Computed values

Task: estimate the PET-OMat-S (machine-learned potential) result for AuAgS4 in #13 ((001) in-plane biaxial strain of +3%).
Answer: atomic volume 22.6 Å^3/atom

Task: estimate the DFT (PBEsol) result for La4Au3Li in #25.
Answer: atomic volume 26.7 Å^3/atom

Task: estimate the r2SCAN meta-GGA result for In5P2As2Sb in #5.
Answer: atomic volume 28.5 Å^3/atom

Task: estimate the r2SCAN+rVV10 result for CoRu7 in #225.
Answer: atomic volume 13.1 Å^3/atom

Task: estimate the DFT (PBEsol) result for In3BN2P2 in P3m1 (-1.2% biaxial strain in the (0001) plane).
Answer: atomic volume 16.5 Å^3/atom

Q: What does LDA+U give for δ-UO3?
A: The atomic volume is 17.4 Å^3/atom.
Experimentally, it has a volume of 18.06 Å³/atom (diffraction).

Q: What does WC give for Mg2Cu3Ge in P63/mmc?
A: The atomic volume is 14.5 Å^3/atom.

Q: What does rev-vdW-DF2 give for WMo2S4Te2 in #156?
A: The atomic volume is 20.8 Å^3/atom.